Simulation summary

crystal & symmetry & case & theory & remark & result & measured \\
\hline
rhombohedral intermetallic PdFe & R$\bar{3}$m, no. 166 & - & LDA & - & magnetic moment 1.57 μ_B/atom & PdFe (alloy, Fm-3m): saturation moment per atom 1.685 μB (magnetic induction) \\
In2Ga2PBi3 & Pmm2 & - & PBEsol & - & ρ$_{calc}$ 6.819 g/cm^3; mean nearest-neighbour (NN) spacing 2.618 Å; lattice parameter a 4.437 Å; lattice constant b 8.897 Å; c lattice constant 6.336 Å; average distance from the Ga site to the atoms in its nearest-neighbour shell 2.402 Å & - \\
rhombohedral strontium bismuth tantalum oxide Sr$_2$BiTaO$_6$ & R$\bar{3}$, no. 148 & +3% biaxial strain in the (0001) plane & optB88-vdW & - & E$_{strained}$ − E$_{unstrained}$ 22.48 meV/atom; mean in-plane normal stress in the tension-positive convention 7.686 GPa & - \\
cubic intermetallic MoAl$_{12}$ & Im$\bar{3}$, no. 204 & -3% uniaxial strain along [111] & PBEsol & - & lattice parameter a 7.506 Å; ρ$_{calc}$ 3.300 g/cm^3; mean nearest-neighbour (NN) spacing 2.706 Å; min. Al–1NN distance 2.685 Å; maximum first-shell bond length around aluminum 2.926 Å; strain averaged over the two transverse directions 0.875 % & unstrained MoAl12 (Im-3): density 3.28 g/cm³ (pycnometric); unstrained MoAl12 (body-centred cubic, Im-3): a = 7.575 Å \\
L10 MnPt & - & - & r2SCAN & not the ground state & average volume per atom 15.0 A^3/atom & volume 13.79 Å³/atom (diffraction) \\
AuGaO2 & P3m1 & - & PBE & - & average Fermi velocity 1.290 10⁵ m/s & - \\
rhombohedral ordered AlP$_{0.4}$As$_{0.6}$ & R3m, no. 160 & - & PET-MAD-S 1.6 (machine-learned potential) & - & bulk modulus K 72 GPa & - \\
ScInN2 & R-3m & +3% uniaxial strain along [0001], other dimensions held & GW (G0W0 from PBE) & - & theoretical E$_g$ 2.28 eV & - \\
trigonal titanium tantalum aluminum carbide TiTaAlC & P$\bar{3}$m1, no. 164 & - & rev-vdW-DF2 & - & density of states within about 0.2 eV of the Fermi energy 0.268 states/eV per atom & - \\
WVS3Te & P3m1 & - & PBE+D3(BJ) & - & ρ$_{calc}$ 6.913 g/cm^3; mean nearest-neighbour (NN) spacing 2.436 Å; lattice parameter a 3.243 Å; c lattice constant 12.09 Å; mean bond length between the W site and its 3 nearest neighbours 2.397 Å & - \\
B27 SiTi & - & +1% uniaxial strain along [001] & PBE & - & lowest zone-center optical phonon frequency (negative if imaginary) 163.4 cm^-1 & - \\
triclinic Mg$_4$N$_8$Si$_2$SnZr & P1, no. 1 & - & HSE06@PBE & - & theoretical E$_g$ 3.86 eV & - \\
trigonal silver cerium arsenide Ag$_2$CeAs$_2$ & P$\bar{3}$m1, no. 164 & -1.5% biaxial strain in the (10-10) plane, other dimensions held & PBE & - & mean nearest-neighbour (NN) spacing 2.716 Å; min. As–1NN distance 2.666 Å; maximum first-shell bond length around arsenic 2.933 Å & - \\
orthorhombic palladium nickel germanide PdNiGe$_2$ & Pmn2$_1$, no. 31 & - & PET-MAD-S 1.6 (machine-learned potential) & - & average volume per atom 14.8 A^3/atom & - \\
trigonal GeMgO$_3$Zn & P3m1, no. 156 & - & PBEsol & - & formation energy -1.59 eV/atom & - \\
orthorhombic intermetallic MgPb & Pmma, no. 51 & - & PBEsol & - & lattice parameter a 5.338 Å; lattice constant b 3.543 Å; c lattice constant 5.339 Å; ρ$_{calc}$ 7.615 g/cm^3; mean nearest-neighbour (NN) spacing 3.199 Å; min. Mg–1NN distance 3.199 Å & - \\
tetragonal strontium iridium nickel oxide Sr$_2$IrNiO$_6$ & I4/m, no. 87 & - & PBE+U & - & average volume per atom 12.6 A^3/atom & - \\
KTaO3 & Pm-3m & started as P4/mbm & LDA & - & formation energy -3.18 eV/atom & formation enthalpy -1408 kJ/mol (perovskite, powder, calorimetry) \\
orthorhombic BaF$_6$Te & Fdd2, no. 43 & -2% uniaxial strain along [010] & r2SCAN & - & average volume per atom 15.8 A^3/atom & unstrained BaF6Te (Fdd2): volume 16.11 Å³/atom (diffraction) \\
InGa3N4 & Pm & +1% uniaxial strain along [010] & LDA & - & theoretical smallest direct gap 0.820 eV & In0.25Ga0.75N (alloy, wurtzite, P63mc): band gap 2.71 eV (film, spectroscopic ellipsometry) \\
rock-salt PbTe & Fm-3m & - & PBE0 & - & theoretical smallest direct gap 1.618 eV & smallest direct gap 0.32 eV (rocksalt, 300 K) \\
rhombohedral ordered AlAs$_{0.2}$Sb$_{0.8}$ & R3m, no. 160 & - & WC & - & formation energy -0.19 eV/atom & - \\
antifluorite Rb$_2$Se & Fm$\bar{3}$m, no. 225 & at 2 GPa & GW (G0W0 from PBE) & - & theoretical E$_g$ 3.52 eV & - \\
ordered GeTe$_{0.5}$Se$_{0.5}$ & - & 2D form, +1% uniaxial strain along a shortest lattice vector & rSCAN & doubtful & VBM depth below vacuum 4.60 eV & - \\
rhombohedral intermetallic Th$_2$Sn$_3$Bi$_3$ & R$\bar{3}$m, no. 166 & - & PBEsol & doubtful & density of states within about 0.2 eV of the Fermi energy 0.673 states/eV per atom & - \\
CuPt-ordered GaP$_{0.5}$As$_{0.5}$ & R3m, no. 160 & - & HSE06 & - & theoretical E$_g$ 1.91 eV & GaP0.5As0.5 (alloy, F-43m): band gap 2.0 eV (300 K) \\
HgMn5O8 & F-43m & - & PBE+U & - & magnetic moment 1.50 μ_B/atom & - \\
SnZnO2 & Pmma & - & rev-vdW-DF2 & - & lattice parameter a 5.526 Å; lattice constant b 5.541 Å; c lattice constant 4.736 Å; ρ$_{calc}$ 4.949 g/cm^3; mean nearest-neighbour (NN) spacing 2.072 Å & - \\
orthorhombic tungsten silicide W$_2$Si & Ibam, no. 72 & - & PBE & - & density of states within about 0.4 eV of the Fermi energy 0.583 states/eV per atom & - \\
tetragonal ordered HfGe$_{0.5}$Si$_{0.5}$O$_4$ & I$\bar{4}$, no. 82 & - & PBEsol & - & theoretical smallest direct gap 4.706 eV & - \\
CsCl-type AgF & - & -2% biaxial strain in the (001) plane & SCAN & - & E$_{strained}$ − E$_{unstrained}$ 4.370 meV/atom; mean in-plane normal stress in the tension-positive convention -2.187 GPa & - \\
rhombohedral lithium gallium fluoride LiGaF$_4$ & R$\bar{3}$m, no. 166 & - & SevenNet-0 (machine-learned potential) & - & lowest zone-center optical phonon frequency (negative if imaginary) -55.28 cm^-1 & - \\